zirconium iron nitride (Zr<sub>4</sub>FeN<sub>2</sub>) (Cmcm), no spin; DFT-PBEsol; cell length a 3.243 Å; cell parameter along the b axis 10.90 Å; lattice parameter c 11.55 Å; ρ 7.301 g cm⁻³; average nearest-neighbor distance 2.293 Å
C<sub>4</sub>H<sub>4</sub>GaI<sub>3</sub>N<sub>2</sub> (P-1); r²SCAN+D3(BJ); average volume per atom 19.5 Å³ per atom; vs expt.: volume = 19.56 Å³/atom (123 K, diffraction)